HSE06 predicts that ordered MgZn$_{0.25}$Cd$_{0.75}$Ga (space group P$\bar{4}$3m) has an average volume per atom of 22 Å³/atom.
PET-OMat-S (machine-learned potential) predicts that potassium lanthanum sulfide (space group R$\bar{3}$m) (+3% uniaxial strain along [1-100]) (remark: without LO-TO splitting) has an ω$_{max}$(Γ) of 230 1/cm.
PET-MAD-S 1.6 (machine-learned potential) predicts that InCdGaF$_6$ (space group P312) (+3.6% biaxial strain in the (0001) plane, other dimensions held) has a strain-induced change in total energy of 16.61 meV atom⁻¹ and a mean in-plane stress σ$_∥$ (positive = tensile) of 4.041 GPa.
EAM (force field) predicts that ZrFe$_4$Co (space group R3m) has a bulk modulus K of 202 GPa.
PBEsol predicts that Tl$_2$PbI$_3$Cl (space group Cm) has a calculated density of 5.862 g/cm^3, a mean nearest-neighbour (NN) spacing of 3.073 Å, a unit-cell edge length a of 16.49 Å, a b-axis lattice constant of 4.581 Å, a cell length c of 8.936 Å and a conventional unit cell angle β of 120.0 °.
r2SCAN predicts that SiC (space group Imm2) (at 5 GPa) has a first-shell C bond distance (max.) of 1.608 Å and a ΔV/V of -2.296 %.
AM05 predicts that Ir4CuPd5 (space group P2/m) has an electronic DOS in a window of about ±0.4 eV centered on the Fermi energy of 1.134 states/eV per atom.
r2SCAN predicts that GeSi$_2$ (space group I4$_1$/amd) (remark: without LO-TO splitting) has an ω$_{max}$(Γ) of 491 1/cm.
r2SCAN gives Ba$_2$SrV$_2$O$_8$ (space group R$\bar{3}$m) an effective mass of electrons of 2.03 m0.
r²SCAN+D3(BJ)-ATM predicts that cadmium metagermanate ilmenite (space group R$\bar{3}$) has a static dielectric constant κ of 12.
r2SCAN gives Mg$_3$Cd$_3$Se$_5$Te (space group P3m1) an E$_f$ of -1.1 eV/atom.
LDA gives RhMg (space group R-3m) an average volume per atom of 14 Å³/atom. When RhMg (Pm-3m) is measured, the volume is 14.88 Å³/atom (diffraction).
SevenNet-0 (machine-learned potential) predicts that dicalcium silicate (space group Pbam) has a lowest optical phonon frequency at Γ (imaginary shown as negative) of -195.3 1/cm.
HSE06 predicts that Al$_3$B$_3$As$_4$Sb$_2$ (space group P3m1) (+1.5% biaxial strain in the (0001) plane) has a calculated band gap of 0.0 eV.
PET-OMAD-S (machine-learned potential) predicts that ScPb$_2$NbO$_6$ (space group Amm2) has an average volume per atom of 14 Å³/atom.
r2SCAN predicts that ZnZr (space group P$\bar{3}$m1) (on the lattice of MgZr) has a ρ$_{0λ}$ within the basal plane of 15.01 10⁻¹⁶ Ω m² and a c-axis resistivity scaling figure of merit (ρ$_{0λ}$) of 27.76 10⁻¹⁶ Ω m².